| compound | space group | system | measured | theory | remark | result |
|---|---|---|---|---|---|---|
| Zr3Pd4P4 | Immm | S substituting for P (8-fold site), 1 in 12 | - | PET-MAD-S 1.6 (machine-learned potential) | - | substitution energy 0.07 eV |
| TaTiSb | No. 139 | - | - | BEEF-vdW | doubtful: it includes the strain energy of another functional's geometry | E$_{form}$ -0.28 eV/atom |
| vanadium(IV) oxide(R) | - | (100) surface, slab thickness = 6.8 Å | - | PBEsol+U | doubtful: it includes the strain energy of another functional's geometry | surface energy σ 0.61 J/m2 |
| Cd$_3$MgGe$_2$ | No. 224 | - | - | PET-OMat-S (machine-learned potential) | - | atomic volume 23.6 Å^3/atom |
| Na2TiNi2S4 | C2/m | - | - | r2SCAN | - | atomic volume 16.8 Å^3/atom |
| PdLaMgSi$_2$ | No. 119 | (100) surface, slab thickness = 12.5 Å | - | LDA | doubtful | electronic density of states near the Fermi level (within about 0.2 eV) 0.366 states/eV per atom |
| Nb$_3$B$_4$ | No. 12 | - | - | HISS | - | electronic density of states near the Fermi level (within about 0.4 eV) 0.237 states/eV per atom |
| Ba2BiTaO6 | R-3 | Al substituting for Ta, 1 in 4 | Ba2BiTaO6 (R-3): band gap = 3.2 eV (film, 40 nm, optical absorption) | PBEsol | - | theoretical largest E$_g$ near the Fermi energy 1.640 eV; theoretical HOMO-LUMO energy gap ΔE$_{HL}$ 0.017 eV |
| stannous selenide | No. 139 | (110) surface, slab thickness = 12.1 Å | - | r2SCAN | - | ⟨d$_{NN}$⟩ 2.716 Å; slab thickness d between the centres of the outermost atoms 9.017 Å; shortest nearest-neighbor distance 2.692 Å |
| Co6BGe2 | P-62m | - | - | r2SCAN | - | electronic density of states near the Fermi level (within about 0.4 eV) 0.817 states/eV per atom; electron spin polarization in an energy window around E$_F$ -71.63 %; largest on-site spin moment 1.349 Bohr magnetons |
| GaAlW$_2$Se$_8$ | No. 8 | - | - | PBEsol | - | Hill shear modulus 33.58 GPa; E$_{Hill}$ 86.08 GPa; maximum phonon frequency at Γ (simulation cell) 333.9 cm^-1; mixing enthalpy with respect to C2/m WAlSe$_4$ and C2/m WGaSe$_4$ 1.003 meV/atom; ν$_{VRH}$ 0.282; polycrystalline longitudinal sound velocity 3.903 km/s |
| PbCd2SeTe2 | Cm | - | - | HSE12s | - | theoretical band gap E$_g$ 1.90 eV |